DFT results

| Crystal | Space group | Case | Theory | Remark | Result | experiment |
|---|---|---|---|---|---|---|
| CsCdCoH6 | P312 | - | PBEsol | - | formation energy -0.14 eV/atom | - |
| RbCuMnTe2 | I-4m2 | - | mBJ | - | largest spin moment on one atom 4.158 μB | - |
| D022 titanium trialuminide | - | - | HSEsol | - | calculated band gap 0.00 eV | TiAl3 (phase not stated): band gap = 0 eV (metallic, no gap) |
| RbBrF2 | R-3m | - | RS-DDH | - | calculated band gap 7.25 eV | - |
| AgLaSe2 | R-3m | - | MACE-MPA-0 (machine-learned potential) | - | volume 26.4 Å³/atom | - |
| C2H2N4O12 | P2_1/c | +2.4% (010) biaxial strain | HSE06+D3(BJ) | doubtful | hole mass (harmonic mean over directions) 4.423 m_e | - |
| NbNi3 | P6_3/mmc | - | SevenNet-l3i5 (machine-learned potential) | without LO-TO splitting | highest zone-center phonon 249 cm-1 | - |
| Yb2O2Se | P-3m1 | at 3 GPa | r2SCAN | doubtful | electron effective mass 0.61 m_e | - |
| Nb2MoRu | P4/mmm | - | PBEsol+SOC | - | density of states within about 0.2 eV of the Fermi level 0.496 states/eV per atom | - |
| Ni3Cu6Sn2Bi | P3m1 | - | HSE06 | - | volume 14.2 Å³/atom | - |
| FeCoMn2 | Pmmm | lattice parameters set to FeCoPt2 values | PBEsol | - | density of states within about 0.2 eV of the Fermi level 2.033 states/eV per atom; mean Fermi velocity 1.819 10⁵ m/s | - |
| Ga3AlN3Sb | Pm | - | MGGAC | - | density of states within about 0.2 eV of the Fermi level 0.155 states/eV per atom | - |
| TaPt6Sn | P4/mmm | - | LDA+SOC | - | density of states within about 0.2 eV of the Fermi level 0.569 states/eV per atom | - |
| MgLaPd4In2 | R-3m | - | PBEsol+SOC | - | density of states within about 0.2 eV of the Fermi level 0.475 states/eV per atom | - |
| Mo2Co | I4/mcm | - | LDA | - | calculated band gap 0.00 eV | - |
| Sc3Co4Zn | R-3m | lattice parameters set to Sc3Rh4Zn values | PBEsol | - | density of states within about 0.2 eV of the Fermi level 0.632 states/eV per atom | - |
| Co3Ni | R-3m | - | PBEsol+DMFT | - | largest lasting moment of a d shell in the paramagnet 0.732 μB; largest instantaneous moment of a d shell 1.607 μB; mass enhancement of the quasiparticles 2.071 | - |
| Hg2Be4Se3Te3 | P3m1 | - | GW (G₀W₀@HSE06) | - | calculated smallest direct gap 0.893 eV | - |
| CO2 | P42/mnm | - | r2SCAN+D3(BJ) | - | lattice constant c 4.617 Å; density 1.743 g/cm³; mean distance to the nearest neighbour 1.160 Å | CO2 (dry ice, Pa-3): density = 1560 kg/m³ |
| Y4SeTe2 | R-3m | - | r2SCAN | - | elastic constant C33 101.6 GPa; elastic constant C44 41.69 GPa; Poisson's ratio (Hill average) 0.276; longitudinal speed of sound in a polycrystal 4.284 km/s; transverse speed of sound in a polycrystal 2.384 km/s; elastic Debye temperature 257.0 K | - |
| Co2NiAl | P4/mmm | - | PBEsol | - | lowest optical phonon at the zone centre (negative if imaginary) 187.6 cm⁻¹ | - |
| L12 TiPt3 | Pm-3m | +1% uniaxial deformation along [001] | HSE06 | - | volume 15.0 Å³/atom | unstrained TiPt3 (Pm-3m): volume = 14.80 Å³/atom (diffraction) |
| VWTi2C4 | R-3m | - | MACE-MPA-0 (machine-learned potential) | - | lowest optical phonon at the zone centre (negative if imaginary) 91.36 cm⁻¹ | - |
| C7H6FN3O4S2 | P1 | -1.2% (001) biaxial strain | r2SCAN+D3(BJ) | doubtful: the cell isn't fully relaxed | electron effective mass 5.21 m_e | - |